Computed values

compound & space group & case & functional & remark & result & experiment \\
\hline
ZnCoPd$_6$ & P$\bar{3}$m1 & 2 + 2 superlattice & SevenNet-l3i5 (machine-learned potential) & - & heat of formation -0.14 eV/atom & - \\
NiPdB & P4/nbm & 2 + 2 superlattice & DFT-HSE06 & - & computed band-gap energy 0.00 eV & - \\
Hf$_2$Ti$_2$In & Pmmn & 2 + 2 superlattice & BLYP & doubtful: it includes the strain energy of another functional's geometry & heat of formation 0.02 eV/atom & - \\
TaTi & P$\bar{3}$m1 & 4 + 4 superlattice & PET-MAD-S 1.6 (machine-learned potential) & - & average volume per atom 18.0 Å^3/atom & - \\
TiIr$_5$ & Cmmm & - & r2SCAN-L & - & DOS within ~0.4 eV of E$_F$ 0.824 states/eV per atom & - \\
Hf$_2$SiGeO$_8$ & P2/c & 2 + 2 superlattice & DFT-PBEsol & - & average volume per atom 11.1 Å^3/atom & - \\
Fe$_4$Pt$_6$CoNi & P4/mmm & 1 + 1 superlattice & r2SCAN+rVV10 & - & computed band-gap energy 0.00 eV & - \\
Fe$_4$InGa & P$\bar{3}$m1 & 2 + 2 superlattice & DFT (LDA) & - & heat of formation 0.06 eV/atom & - \\
alpha-AgGaO2 & R-3m & - & WC & - & CBM effective mass 0.32 m_0 & - \\
Ta$_2$NiRh & Pmm2 & 1 + 1 superlattice & DFT-PBEsol & - & DOS within ~0.4 eV of E$_F$ 0.951 states/eV per atom; highest Γ-point phonon frequency of the simulation cell 211.5 cm-1 & - \\
Ga3AsSb2 & F222 & - & DFT-r2SCAN & - & heat of formation 0.07 eV/atom & - \\
Mn$_2$FeIr$_2$CoAlGa & P$\bar{4}$m2 & 2 + 2 superlattice & PET-OMat-S (machine-learned potential) & - & heat of formation -0.36 eV/atom & - \\
ZrSeS & R-3m & 2 + 2 superlattice & rev-vdW-DF2 & - & hole effective mass m$_h$* harmonically averaged over directions 0.310 m_0 & - \\
CsPbAs & R3m & - & DD-RSH-CAM & - & computed band-gap energy 0.87 eV & - \\
zinc blende SiGe & - & - & DFT-HSE06 & - & computed band-gap energy 1.13 eV & Si0.5Ge0.5 (alloy, amorphous): optical gap 1.45 eV (film, hydrogenated a-Si,Ge:H, about 50 at.% Ge, glow discharge, Tauc plot) \\
HfTiAg$_2$ & P4mm & 1 + 1 superlattice & r2SCAN-L & doubtful: it includes the strain energy of another functional's geometry & heat of formation -0.03 eV/atom & - \\
VMoB$_3$ & Amm2 & 1 + 1 superlattice & AM05 & - & DOS within ~0.4 eV of E$_F$ 0.400 states/eV per atom & - \\
Fe2Pt2NiAuCu2 & P-4m2 & 1 + 1 superlattice & SevenNet-l3i5 (machine-learned potential) & - & heat of formation -0.13 eV/atom & - \\
MnCoSi & Pnma & - & optPBE-vdW & - & computed band-gap energy 0.00 eV & - \\
1T-niobium ditelluride & P$\bar{3}$m1 & - & optPBE-vdW & - & computed band-gap energy 0.00 eV & NbTe2 (C2/m): band gap 0 eV (a metal, no gap) \\
CrWMn$_2$O$_8$ & Amm2 & 1 + 1 superlattice & DFT-PBEsol & - & heat of formation -1.82 eV/atom & - \\
Ni$_4$Si & I4/m & - & DFT-PBEsol & - & a-axis length 5.419 angstrom; cell length c 3.535 angstrom; ρ 8.409 g/cm³; average nearest-neighbor distance 2.410 angstrom; mean nearest-neighbour (NN) distance of nickel for a coordination number of 12 2.449 angstrom & - \\
Hf$_2$Ni$_8$AgHg & P$\bar{4}$m2 & 1 + 1 superlattice & DFT-r2SCAN & - & heat of formation -0.31 eV/atom & - \\
Li$_2$GeTe$_3$ & Imm2 & - & optB88-vdW & doubtful: it includes the strain energy of another functional's geometry & heat of formation -0.57 eV/atom & - \\
HfPd & P4/nmm & - & PET-OMAD-S (machine-learned potential) & - & heat of formation -0.64 eV/atom & HfPd (Cmcm): formation enthalpy -134.8 kJ/mol (high-temperature mixing calorimetry at 1400 K) \\
Pb$_2$SeS & R$\bar{3}$m & 2 + 2 superlattice & SevenNet-0 (machine-learned potential) & - & average volume per atom 28.6 Å^3/atom & - \\
AgNi & Cmmm & - & PBEsol+SOC & - & DOS within ~0.4 eV of E$_F$ 1.165 states/eV per atom; maximum local spin moment 0.386 Bohr magnetons; largest absolute orbital contribution to an atom's magnetic moment 0.049 Bohr magnetons & - \\
ZrTiIr$_4$Cu$_2$ & P4/mmm & 1 + 1 superlattice & WC & doubtful: the average over energy may be far from the value at the Fermi level itself, and can even change the other way & DOS within ~0.4 eV of E$_F$ 0.724 states/eV per atom & - \\
YbNiPtAs$_2$ & P4/mmm & 2 + 2 superlattice & MS-B86bl & - & DOS within ~0.4 eV of E$_F$ 0.536 states/eV per atom & - \\
Fe$_6$Al$_2$N & P4/mmm & - & MACE-MPA-0 (machine-learned potential) & - & average volume per atom 11.0 Å^3/atom & - \\
SnSi$_4$C & Cm & - & DFT-PBEsol & - & DOS within ~0.4 eV of E$_F$ 0.196 states/eV per atom & - \\
CoAlGe & P4/nmm & - & DFT-PBEsol & - & heat of formation -0.38 eV/atom & - \\